Computed values

crystal  space group  system  theory  remark  result  measured
Mg2ZnHg3Se3Te3  Cm  -  DFT (PBEsol)  -  volume per atom 29.7 Å³/atom  -
magnesium orthogermanate  Cmc21  -  SCAN+rVV10  -  hole effective mass m_h* harmonically averaged over directions 1.727 m0  -
As4Se3Te3  Cm  -1% biaxial strain in the (100) plane  r2SCAN+D3(BJ)  -  unit cell dimension a 19.83 Å; b-axis lattice constant 3.865 Å; unit-cell parameter c 6.704 Å; theoretical density 5.984 g/cc; mean nearest-neighbour (NN) spacing 2.684 Å; minimum first-shell distance around Se 2.513 Å  -
Ta3Sn  Pm-3n  -2.4% biaxial strain in the (001) plane  r2SCAN+SOC  -  volume per atom 18.0 Å³/atom  unstrained Ta3Sn (Pm-3n): volume = 18.36 Å³/atom (diffraction)
HfPt5  P2/m  -  DFT (r2SCAN)  -  calculated bandgap 0.00 eV  -
K2FeGeTe4  I-42m  uniaxially strained by +0.5% along [001]  SevenNet-l3i5+D3(BJ) (machine-learned potential)  -  wavenumber of the lowest-lying optical phonon at the Brillouin zone centre (negative if imaginary) 37.87 cm-1  -
Cs2SeN2  R-3m  -  MACE-MPA-0 (machine-learned potential)  doubtful: it relaxed to a cell whose proportions differ from the given one's by over 8%; without LO-TO splitting  highest-frequency Γ mode without LO–TO splitting 2213 cm-1  -
NaNCO  R3m  under 10 GPa pressure  PET-MAD-S 1.6 (machine-learned potential)  -  volume per atom 11.1 Å³/atom  NaNCO (R3m) at ambient pressure: volume = 13.93 Å³/atom (diffraction)